Computed values

simple cubic Bi, at a pressure of 2 GPa by r2SCAN+rVV10 → density of states within about 0.2 eV of the Fermi energy 0.507 states/eV per atom, Fermi-surface average of vF 18.23 10⁵ m/s
orthorhombic Nb₄CN₃ (#65) by r²SCAN → density of states within about 0.2 eV of the Fermi energy 0.371 states/eV per atom
tetragonal MnCoPd₃Ni₃ (#115) by PBE → density of states within about 0.2 eV of the Fermi energy 1.073 states/eV per atom, spin polarisation near the Fermi level -64.24 %, largest single-site spin moment (m_max) 3.526 μ_B
tetragonal SrCaRu₂O₆ (#121) by PBEsol → density of states within about 0.2 eV of the Fermi energy 0.590 states/eV per atom, spin polarisation near the Fermi level -22.07 %, largest single-site spin moment (m_max) 0.855 μ_B
orthorhombic Ti₂SiGe (#51), (010) plane strained biaxially by +2% by PBEsol → density of states within about 0.2 eV of the Fermi energy 0.654 states/eV per atom, average in-plane stress (σxx + σyy)/2 (tensile > 0) 2.285 GPa
body-centered tetragonal In by PBE → density of states within about 0.2 eV of the Fermi energy 0.469 states/eV per atom, Fermi-surface average of vF 14.35 10⁵ m/s, direction-averaged Drude plasma frequency 10.07 eV, in-plane Drude plasma frequency 10.16 eV, Drude ħω_p (c-axis component) 9.876 eV, direction-averaged ρλ 7.491 10⁻¹⁶ Ω m² [lab value: plasma energy 10.9 eV (unrestricted Drude plus two-Lorentz fit)]
orthorhombic Ti₂NbN₃ (#71), +1.5% uniaxial deformation along [100], cell otherwise fixed by PBE → density of states within about 0.2 eV of the Fermi energy 0.448 states/eV per atom, total energy per atom referenced to zero strain 3.190 meV/atom, uniaxial stress (tension positive) 7.033 GPa
orthorhombic Pb₂PdO₃ (#71) by PBE → density of states within about 0.2 eV of the Fermi energy 0.152 states/eV per atom